Computed values

crystal; space group; system; method; remark; result; experimental value
HfZr2TaN4; P3m1; biaxially strained by -0.5% in the (0001) plane; DFT-PBE; -; out-of-plane strain ε⊥ for the (0001) orientation 0.281 %; -
ordered Zr0.5Ti0.5Si; Pmmn; at a pressure of 4 GPa; DFT-PBEsol; -; "a 3.650 angstrom; lattice parameter b 7.391 angstrom; c-axis lattice parameter 4.664 angstrom; theoretical density 5.154 g/cm^3; average nearest-neighbor distance 2.588 angstrom; distance from zirconium to the closest atom in its first coordination shell 2.718 angstrom"; -
CeAg2Ge2; I4/mmm; -; DFT (r2SCAN); doubtful; "density of states N(E) averaged over approximately EF ± 0.2 eV 0.307 states/eV per atom; spin polarization near the Fermi level 27.72 %"; -
SnGe3Te4; R-3m; +1.6% biaxial strain in the (10-10) plane; DFT-PBE; -; calculated band gap 0.20 eV; -
NbTi3Si4; Pmmm; -; PET-OMAD-S (machine-learned potential); without LO-TO splitting; highest phonon wavenumber at q = 0 (without LO–TO splitting) 389 cm^-1; -
BaNi2PbSi; I4mm; constrained to the BaNi2GeSi lattice; DFT (LDA); -; density of states N(E) averaged over approximately EF ± 0.2 eV 0.711 states/eV per atom; -
K4SnS4; P-43m; -; PET-MAD-S 1.6 (machine-learned potential); -; E_form -1.18 eV per atom; -
4H-GeC; -; initialized in form 2 of P63mc; DFT (r2SCAN); -; "arithmetic mean of the Voigt and Reuss shear moduli 163.2 GPa; Hill-averaged Young's modulus 380.6 GPa; energy relative to the P3m1 phase -0.40 meV atom⁻¹; polycrystalline Poisson's ratio ν (Hill average) 0.166; estimated Vickers hardness (empirical correlation) 24.64 GPa"; -
ordered Cd0.5Zn0.5O; P3m1; biaxially strained by -0.75% in the (0001) plane; PET-OMAD-S+D3(BJ) (machine-learned potential); -; "strain energy 0.750 meV atom⁻¹; average in-plane normal stress (+ tensile, − compressive) -1.183 GPa"; -
α-quartz SiO2; P3121; at 20 GPa; DFT-PBEsol; -; cell volume per atom 9.6 Å^3/atom; SiO2 (P3121) at ambient pressure: volume = 12.58 Å³/atom (diffraction)
Ca2MgPbGe2; P-4m2; +2.4% biaxial strain in the (110) plane; revPBE; -; "strain energy 7.828 meV atom⁻¹; average in-plane normal stress (+ tensile, − compressive) 1.689 GPa"; -
InGa3Al2N6; Cm; -1% biaxial strain in the (001) plane; DFT-PBE; -; "a 11.85 angstrom; lattice parameter b 3.207 angstrom; c-axis lattice parameter 7.766 angstrom; theoretical density 5.380 g/cm^3; average nearest-neighbor distance 1.935 angstrom; distance from gallium to the closest atom in its first coordination shell 1.925 angstrom"; -
Mo2Re2ZnAl; Cm; under biaxial strain of +3.6% in the (100) plane, other dimensions fixed; DFT-PBEsol; -; "density of states N(E) averaged over approximately EF ± 0.2 eV 0.581 states/eV per atom; strain energy 57.41 meV atom⁻¹; average in-plane normal stress (+ tensile, − compressive) 16.28 GPa"; -
MnCo2NiB2; Cm; -; PET-OMat-S (machine-learned potential); -; E_form -0.27 eV per atom; -
ordered Ga0.6Al0.4P; Cm; -3% axial strain along [100] at fixed cross-section; DFT (LDA); -; calculated direct band gap 1.933 eV; -
Mg2PCl; P-6m2; -; DFT (r2SCAN); doubtful; harmonic average of the effective mass of holes over crystal directions 0.701 m0; -